Calculated properties

Within DFT (r2SCAN), NaSbS$_2$ (#12) is found to have an atomic volume of 23 Å³/atom. Experiment gives NaSbS2 (P-1) a volume of 23.95 Å³/atom (diffraction).
Within hybrid DFT (HSE06), CoMoNb (#8) (at 7.5 GPa) is found to have an atomic volume of 14 Å³/atom.
Within SevenNet-0 (machine-learned potential), Sn$_2$LaCsO$_6$ (#123) (-1.5% [001] uniaxial strain) is found to have an atomic volume of 14 Å³/atom.
In2O3 (C2/m) was studied in PET-OMAD-S (machine-learned potential), where its atomic volume equals 12 Å³/atom. In experiments on In2O3 (R-3c), the volume is 12.61 Å³/atom (diffraction).